Calculated properties

| formula | symmetry | theory | result | experiment |
|---|---|---|---|---|
| tetragonal sodium tetrahydridoborate | P42/nmc | LAK | theoretical electronic band gap 6.88 eV | - |
| ThSi2-type BaGe2 | I41/amd | r2SCANh | volume per atom 28.2 Å³/atom | volume = 27.93 Å³/atom (diffraction) |
| dhcp La | P63/mmc | HSE06+D3 | volume per atom 33.8 Å³/atom | volume = 37.42 Å³/atom (diffraction) |
| CsLu7S11 | Cmce | PBE0 | theoretical E_g^dir 3.68 eV | - |